## Au4N3Cl3 [C2]
PET-MAD-S 1.6 (machine-learned potential) results
average volume per atom: 18 Å³ per atom

## In2Al3NP4 [Cm], ε_biax = -2% in the (010) plane
MACE-MPA-0 (machine-learned potential) results
average volume per atom: 20 Å³ per atom

## Cd4S3Se [Cm], -1.5% biaxial strain in the (001) plane
PET-OMAD-S (machine-learned potential) results
average volume per atom: 25 Å³ per atom

## Ga4AlPSb4 [Cm]
GGA-PBE results
average volume per atom: 28 Å³ per atom

## h-WO3 [P6/mmm]
CHGNet 0.3.0 (machine-learned potential) results
average volume per atom: 16 Å³ per atom
lab value: volume = 14.99 Å³/atom (diffraction)

## rock-salt LiBr [Fm-3m], under 3 GPa
PET-MAD-S 1.6 (machine-learned potential) results
average volume per atom: 19 Å³ per atom
lab value: LiBr (Fm-3m) at ambient pressure: volume = 20.81 Å³/atom (diffraction)

## In4As3P [P-43m]
SCAN results
average volume per atom: 27 Å³ per atom

## Sb2Se3 [Pnma], +0.75% biaxial strain in the (100) plane
PET-OMat-S+D3(BJ) (machine-learned potential) results
average volume per atom: 27 Å³ per atom
lab value: unstrained Sb2Se3 (Pnma): volume = 27.09 Å³/atom (diffraction)

## BiCuSeO [P4/nmm], under 4 GPa
GGA-PBE results
average volume per atom: 17 Å³ per atom

## Ge4Si5C5 [Cm], uniaxially strained by -3.6% along [100]
GGA-PBE results
average volume per atom: 14 Å³ per atom

## Cu4MgSi [P-6m2], at 10 GPa
MACE-MPA-0 (machine-learned potential) results
average volume per atom: 12 Å³ per atom

## AgSnF6 (silver tin fluoride) [P-1]
WC results
remark: doubtful: it relaxed to a cell whose proportions differ from the given one's by over 8%
average volume per atom: 14 Å³ per atom
lab value: volume = 14.73 Å³/atom (diffraction)

## hcp Nb [P6_3/mmc]
PET-OMat-S (machine-learned potential) results
average volume per atom: 19 Å³ per atom
lab value: Nb (Im-3m): volume = 18.07 Å³/atom (diffraction)

## WMo3N4 (tungsten molybdenum nitride) [C2/m], uniaxially strained by -3% along [010]
GGA-PBEsol results
average volume per atom: 10 Å³ per atom

## Bi6TeSe5 [P3m1]
PET-OMat-S+D3(BJ) (machine-learned potential) results
average volume per atom: 30 Å³ per atom

## Ta3C2Si [P63/mmc], -0.5% biaxial strain in the (0001) plane
GGA-PBEsol results
average volume per atom: 13 Å³ per atom